Simulation summary

Calculations on Te3Tl2 (space group Cc) (using the r2SCAN-rVV10 relaxed structure) with DD-RSH-CAM yield a calculated least direct gap of 1.04 eV. When Te3Tl2 (C2/c) is measured, the band gap is 0.68 eV.
Calculations on H2Mg7O16Si4 (space group C2) with rev-vdW-DF2 yield a calculated least direct gap of 4.44 eV.